{"formula": "(112̄1)-oriented CaCu₅ surface", "sg": "P6/mmm, hexagonal", "xc": "DFT (r2SCAN)", "specific surface energy [J m⁻²]": 1.31}
{"formula": "Sc₂CoSi₂", "sg": "C2/m, monoclinic", "xc": "DFT (r2SCAN)", "density ρ [g/cc]": 4.24, "energy relative to the most stable decomposition products [meV/atom]": 2, "atomization energy per atom [eV/atom]": 5.24, "total DOS at the Fermi energy [per eV per atom]": 0.45}
{"formula": "Ba₈Zn₇Pt(CO₃)₈F₁₆", "sg": "Pm, monoclinic", "xc": "DFT (r2SCAN)", "net magnetization [μ_B/atom]": 0.00}
{"formula": "(1 2 0)-oriented Nb₅Te₄ surface", "sg": "I4/m, tetragonal", "xc": "r²SCAN+rVV10", "remark": "perhaps lowered by a distortion", "specific surface energy [J m⁻²]": 0.67}
{"formula": "(1 1 2)-oriented Pd₃Cu surface", "sg": "I4/mmm, tetragonal", "xc": "the study of adsorption in HSE06 (starting from r²SCAN's structures)", "energy of hydrogen adsorption with the Heyd–Scuseria–Ernzerhof (HSE06) functional [eV]": -0.62, "adsorption energy E_ads of CO calculated with the HSE06 hybrid functional [eV]": -1.92, "HSE06 adsorption energy of H relative to that of CO [eV]": 1.30}
{"formula": "SrGaGe₂", "sg": "P3̄m1, trigonal", "case": "neutral Ga monovacancy, in the gallium-rich limit", "xc": "r²SCAN+rVV10", "energy of formation [eV]": 1.26}
{"formula": "(0 1 0)-oriented NaScSnO₄ surface", "sg": "Pmc2₁, orthorhombic", "xc": "r²SCAN+rVV10", "electron affinity at the semilocal level [eV]": 3.66, "IE (semilocal DFT) [eV]": 7.17}
{"formula": "Li₂NiSnO₄", "sg": "P2/m, monoclinic", "case": "neutral O monovacancy", "xc": "r²SCAN+U", "change in net spin moment caused by a single vacancy [Bohr magnetons]": 0.00}
{"formula": "Li₂BaTe₂", "sg": "P3̄m1, trigonal", "xc": "an estimate of Ce³⁺'s light (PBEsol ΔSCF and a learned potential's force constants, scaled to measurement)", "estimated Ce³⁺ 5d–4f photoluminescence (PL) energy [eV]": 2.97}
{"formula": "RuTe₈S₇O₃₂", "sg": "P1, triclinic", "xc": "DFT (r2SCAN)", "remark": "the magnetic order is undecided", "largest site-resolved magnetic moment [Bohr magnetons]": 0.90, "magnetisation μ0M [T]": 0.03, "energy change from FM to the most stable non-FM ordering [meV per magnetic atom]": 0.0}
{"formula": "AgIn₃₁P₃₂", "sg": "P4̄3m, cubic", "xc": "hybrid DFT (HSE06)", "calculated band gap Eg [eV]": 0.00}
{"formula": "CuPt-ordered GaAlAs₂", "sg": "R3m, rhombohedral", "xc": "hybrid DFT (HSE06)", "net magnetization [μ_B/atom]": 0.00}
{"formula": "InTi₁₅O₃₂", "sg": "P4̄m2, tetragonal", "xc": "r²SCANh", "remark": "the magnetic order is undecided", "largest site-resolved magnetic moment [Bohr magnetons]": 0.31, "magnetisation μ0M [T]": 0.02}
{"formula": "(0001)-oriented LiLa₂FeO₆ surface", "sg": "R3̄, rhombohedral", "xc": "r²SCAN+U", "ΔE_ads(H₂O) at a metal/metalloid cation site [eV]": -0.96, "ΔE_ads(NH₃) at a metal/metalloid cation site [eV]": -0.76, "ΔΔE_ads(H₂O − NH₃) at a metal/metalloid ion site [eV]": -0.19}
{"formula": "La16CuO16Se3S8", "sg": "Cm", "case": "(001) surface", "xc": "DFT (r2SCAN)", "remark": "may be polar", "specific surface energy [J m⁻²]": 0.75}
{"formula": "Bi2OS2", "sg": "P4/nmm", "xc": "r²SCAN+D4", "V/N [A^3/atom]": 21.8}
{"formula": "NbRh₄In₃", "sg": "I4/mmm, tetragonal", "xc": "DFT (r2SCAN)", "B0 [GPa]": 183}
{"formula": "La₄Ge₇", "sg": "C222₁, orthorhombic", "xc": "DFT (r2SCAN)", "formation enthalpy [eV/atom]": -0.83}
{"formula": "LaPa₁₅N₁₆", "sg": "Im3̄m, cubic", "xc": "DFT (r2SCAN)", "net magnetization [μ_B/atom]": 0.00}
{"formula": "(101̄2)-oriented Zr₅Ga₃C surface", "sg": "P6₃/mcm, hexagonal", "xc": "DFT (r2SCAN)", "specific surface energy [J m⁻²]": 1.92}
{"formula": "TiNb₂O₆", "sg": "P321, trigonal", "xc": "DFT (r2SCAN)", "density ρ [g/cc]": 5.42, "energy relative to the most stable decomposition products [meV/atom]": 49, "atomization energy per atom [eV/atom]": 6.77}
{"formula": "Mo2N", "sg": "I41/amd", "xc": "DFT (PBEsol)", "net magnetization [μ_B/atom]": 0.00}
{"formula": "Mg₃CuGa₃", "sg": "Imm2, orthorhombic", "xc": "DFT (r2SCAN)", "net magnetization [μ_B/atom]": 0.00}
{"formula": "Sc3MoO6", "sg": "R-3", "xc": "r²SCAN+U+rVV10", "net magnetization [μ_B/atom]": 0.00}
{"formula": "HfSnO4", "sg": "P2/c", "xc": "a search for surface states (r²SCAN)", "remark": "may differ on a face or cut of like energy", "calculated energy range of the band gap covered by surface states [eV]": 1.33, "calculated in-gap extent of occupied surface states above the bulk VBM [eV]": 0.60, "calculated extent of unoccupied surface states into the band gap [eV]": 0.72}
{"formula": "MoPd2", "sg": "Immm", "xc": "DFT (r2SCAN)", "average energy of a set of vacancies [eV]": 1.94}
{"formula": "(0 2 1)-oriented hafnium digermanide surface", "sg": "Cmcm, orthorhombic", "xc": "RPBE", "H adsorption energy (RPBE) [eV]": 0.07}
{"formula": "(213̄0)-oriented Ta₅Ge₃B surface", "sg": "P6₃/mcm, hexagonal", "xc": "DFT (r2SCAN)", "specific surface energy [J m⁻²]": 2.08}
{"formula": "La2InSi2", "sg": "Pbam", "xc": "r²SCAN+rVV10", "calculated band gap Eg [eV]": 0.00}
{"formula": "NbNi2B2", "sg": "I4/mmm", "case": "(114) surface", "xc": "DFT (r2SCAN)", "specific surface energy [J m⁻²]": 2.98}
{"formula": "Hf", "sg": "Fm-3m", "expt.": "Hf (P63/mmc): shear modulus = 55.8 GPa (single crystal, Hill average of measured single-crystal constants); Hf (alpha, hcp, P63/mmc): Young's modulus = 137 GPa (293 K)", "xc": "DFT (r2SCAN)", "modulus of elasticity in shear [GPa]": 49, "tensile modulus [GPa]": 128}
{"formula": "NbCu", "sg": "Cmcm, orthorhombic", "xc": "r²SCAN+rVV10", "modulus of elasticity in shear [GPa]": 52, "tensile modulus [GPa]": 141}